PBE gives NiAs-type ZrTe (P63/mmc) a theoretical density of 7.54 g/cm³, a formation energy ΔE<sub>cp</sub> relative to the most competing phases of 56 meV atom⁻¹, a cohesive energy of 5.16 eV atom⁻¹ and an electronic density of states at the Fermi level N(E<sub>F</sub>) of 0.37 per eV per atom.

r2SCAN predicts that MgBe<sub>2</sub>S<sub>4</sub> (P2<sub>1</sub>/c) has a net magnetic moment μ of 0.00 μB per atom.

HSE06 gives BaIn<sub>2</sub>As<sub>2</sub> (P2/m) a theoretical E<sub>g</sub>^dir of 0.70 eV.

a Pourbaix diagram (r2SCAN+U, with tabulated energies of ions and oxides) gives BaLaCoPdO6 (R-3) (pH: 7) a Pourbaix decomposition energy at pH 7 and 1.23 V of 0.21 eV atom⁻¹, an atomic fraction lost to dissolution or gas evolution at pH 7 and 1.23 V (excluding O and H) of 50 % and a volume of O-bearing solid corrosion products normalized to the volume of material consumed (pH 7, 1.23 V) of 0.4.

r2SCAN+rVV10 predicts that BaHfCl6 (P42/m) has a volume per atom of 30.8 Å^3/atom.

PBE gives BeSiP<sub>2</sub> (I-42d) a shear modulus μ of 71 GPa and a modulus of elasticity of 170 GPa.

DD-r2SCANH with spin-orbit coupling gives PbPt<sub>2</sub>I<sub>6</sub> (C2/m) a theoretical VBM–CBM gap of 1.99 eV.

r2SCAN+rVV10 predicts that K3SiCl6 (C2/m) has a theoretical density of 1.90 g/cm³, a formation energy ΔE<sub>cp</sub> relative to the most competing phases of 51 meV atom⁻¹ and a cohesive energy of 3.43 eV atom⁻¹.

r2SCAN gives K<sub>2</sub>ZnTe<sub>2</sub> (P-4m2) a volume per atom of 33.3 Å^3/atom.

r2SCAN+rVV10 gives PbB<sub>2</sub>O<sub>3</sub>F<sub>2</sub> (P3) a shear modulus μ of 65 GPa and a modulus of elasticity of 153 GPa.

PBE gives Cs3BiO4 (P-421c) a net magnetic moment μ of 0.00 μB per atom.

r2SCAN gives RhPtSi (Pnma) a compression modulus of 217 GPa.

r2SCAN+rVV10 predicts that Ra<sub>4</sub>AcSbPo<sub>4</sub> (I4/mmm) has a theoretical E<sub>g</sub>^dir of 0.82 eV.

Experimentally, SnBr2 (Pnma) has a band gap of 3.5 eV (single crystal, 300 K, optical absorption). HSE06 predicts that tin(II) bromide (Pnma) has a theoretical E<sub>g</sub>^dir of 3.29 eV.

r2SCAN+U predicts that Li<sub>2</sub>Mn(O<sub>2</sub>)<sub>3</sub> (R-3) has a largest site-resolved magnetic moment of 2.56 μ_B, a magnetization of 0.00 T and an energetic preference for ferromagnetism over the lowest-lying alternative ordering of -27 meV per magnetic atom.

derived from G0W0 with the Wannier-Mott model (from r2SCAN) gives YH<sub>2</sub>Cl (R-3m) a theoretical absolute difference between the optical band gap and 4.4 eV of 1.12 eV.

r2SCAN gives CoFeN<sub>2</sub> (I-42d) a net magnetic moment μ of 0.00 μB per atom.

r2SCAN+rVV10 gives LiTlHgSe<sub>2</sub> (I-4m2) a net magnetic moment μ of 0.00 μB per atom.

r2SCAN+D3 predicts that Mg(OH)<sub>2</sub>·2H<sub>2</sub>O (I-4m2) has a theoretical density of 2.20 g/cm³ and a formation energy ΔE<sub>cp</sub> relative to the most competing phases of 50 meV atom⁻¹.

PBEsol predicts that KAcTe<sub>2</sub> (P6<sub>3</sub>/mmc) has a volume per atom of 40.9 Å^3/atom.

r2SCAN gives Li<sub>6</sub>AsF<sub>3</sub> (Cmcm) a volume per atom of 10.7 Å^3/atom.

r2SCAN+rVV10 gives Tl<sub>2</sub>TeCl<sub>6</sub> (Fm-3m) a theoretical density of 4.97 g/cm³ and a cohesive energy of 2.71 eV atom⁻¹.

r2SCAN gives Cu<sub>2</sub>AuZn (P4/nmm) a net magnetic moment μ of 0.00 μB per atom.

r2SCAN+rVV10 predicts that TlCu2Br3 (Cmcm) has a formation energy from the elements of -0.53 eV atom⁻¹.

r2SCAN predicts that K<sub>2</sub>Cd(N<sub>3</sub>)<sub>4</sub> (C222) has a r2SCAN-calculated ε<sub>inf</sub> of 2.44.

r2SCAN gives Co<sub>4</sub>ZnAl<sub>3</sub> (Im-3m) a theoretical density of 7.03 g/cm³, a formation energy ΔE<sub>cp</sub> relative to the most competing phases of 45 meV atom⁻¹, a cohesive energy of 4.26 eV atom⁻¹ and an electronic density of states at the Fermi level N(E<sub>F</sub>) of 0.25 per eV per atom.

G0W0 from r2SCAN predicts that AuAlO<sub>2</sub> (I4<sub>1</sub>/a) (start: r²SCAN) has a minimum direct G0W0 band gap (r2SCAN starting point) of 1.66 eV and a lowest direct bandgap relative to the fundamental bandgap (one-shot GW from r2SCAN) of 0.02 eV.

r2SCAN gives Li<sub>4</sub>CdSn<sub>2</sub>S<sub>7</sub> (Cc) a volume per atom of 22.6 Å^3/atom.

r2SCAN gives SrLa<sub>4</sub>Ge<sub>3</sub> (P-6c2) a net magnetic moment μ of 0.00 μB per atom.

r2SCAN gives Hg5Te3 (P3m1) a formation energy from the elements of -0.10 eV atom⁻¹.

r2SCAN+U with independent particles and HSE06's gap predicts that KCr<sub>2</sub>F<sub>6</sub> (P-1) (gap: HSE06, wavelength: 589, thickness: 500) has a high-frequency dielectric constant ε<sub>∞</sub> in the independent-particle approximation of 2.23.

r2SCAN predicts that DyO(OH) (P2<sub>1</sub>/m) has a volume per atom of 11.0 Å^3/atom.